Computed values

tetragonal Mg5 O7 Zn2 (space group I4/mmm) | PET-MAD-S 1.6+D3(BJ) (machine-learned potential) (remark: without LO-TO splitting) | top optical phonon 686 cm-1
triclinic Ag1 Ba1 Cu1 Ge1 S3 Se1 (space group P1), in the SrCuAgGeS₃Se lattice | HSE06 (remark: without LO-TO splitting) | top optical phonon 412 cm-1
double perovskite Ba₂ZnWO₆, (110) plane strained biaxially by +2.4% | PET-OMAD-S (machine-learned potential) (remark: without LO-TO splitting) | top optical phonon 779 cm-1; vs experiment: unstrained Ba2ZnWO6 (Fm-3m): highest zone-centre phonon 822 cm⁻¹ (powder, Raman)
triclinic ordered AgHgScTe₀.₅S₂.₅ (space group P1) | r²SCAN (remark: without LO-TO splitting) | top optical phonon 359 cm-1
cubic Ag1 Rh1 Ru1 Zr1 (space group F-43m) | HSEsol (remark: without LO-TO splitting) | top optical phonon 183 cm-1
orthorhombic Ga1 La1 Si1 Y1 (space group Amm2) | HSE06 (remark: without LO-TO splitting) | top optical phonon 277 cm-1
monoclinic At6 Br3 La1 Sc2 (space group Cm) | r²SCAN+D3(BJ) (remark: without LO-TO splitting) | top optical phonon 239 cm-1
orthorhombic As3 Ga6 P2 Sb1 (space group Pmm2) | r²SCAN (remark: without LO-TO splitting) | top optical phonon 368 cm-1
InGa3P3Sb (space group R3m) | PBEsol (remark: without LO-TO splitting) | top optical phonon 358 cm-1
orthorhombic O2 Si1 (space group Ibam), under an applied pressure of 6 GPa | LDA (remark: without LO-TO splitting) | top optical phonon 1038 cm-1; vs experiment: O2 Si1 (rutile (stishovite), P42/mnm) at ambient pressure: highest zone-centre phonon 967 cm⁻¹ (Raman scattering)
monoclinic C1 O8 Si3 (space group C2) | SevenNet-0 (machine-learned potential) (remark: without LO-TO splitting) | top optical phonon 1171 cm-1
BaLaAgS2Se (space group Cmcm) | PBEsol (remark: without LO-TO splitting) | top optical phonon 252 cm-1
tetragonal Ni4 W1 (space group I4/m), uniaxial strain ∥ [100]: +2% | CHGNet 0.3.0 (machine-learned potential) (remark: without LO-TO splitting) | top optical phonon 217 cm-1
orthorhombic Ca4 Cl5 Sb1 (space group Immm) | PET-OMat-S (machine-learned potential) (remark: without LO-TO splitting) | top optical phonon 237 cm-1
tetragonal In1 Sc1 Zr1 (space group I4mm) | PBEsol (remark: without LO-TO splitting) | top optical phonon 230 cm-1
Ti2TaRh (space group P4/mmm) | PBEsol (remark: without LO-TO splitting) | top optical phonon 279 cm-1
LaZnGe (space group P4/nmm) | PBEsol (remark: without LO-TO splitting) | top optical phonon 176 cm-1
CaSn2N2 (space group R-3m) | SevenNet-l3i5+D3(BJ) (machine-learned potential) (remark: doubtful: it relaxed to a cell whose proportions differ from the given one's by over 8%; without LO-TO splitting) | top optical phonon 493 cm-1
monoclinic Ni4 Sb1 Zn1 (space group C2/m) | r²SCAN (remark: without LO-TO splitting) | top optical phonon 260 cm-1
orthorhombic Ga1 P1 Sc2 (space group Cmcm) | HSE06 (remark: without LO-TO splitting) | top optical phonon 371 cm-1
In5P4Sb (space group Imm2), -3.6% biaxial strain in the (100) plane | PBEsol (remark: without LO-TO splitting) | top optical phonon 348 cm-1
tetragonal ordered Hg₀.₅Zn₀.₅Te (space group I-42d), under an applied pressure of 4.5 GPa | MACE-MPA-0 (machine-learned potential) (remark: without LO-TO splitting) | top optical phonon 198 cm-1
dehydroxylated pyrophyllite (Al₂Si₄O₁₁) (space group P-1), under biaxial strain of +2.25% in the (001) plane, other dimensions fixed | r²SCAN+D3(BJ) (remark: without LO-TO splitting) | top optical phonon 1091 cm-1
1T-PtTe₂ | PBEsol (remark: without LO-TO splitting) | top optical phonon 170 cm-1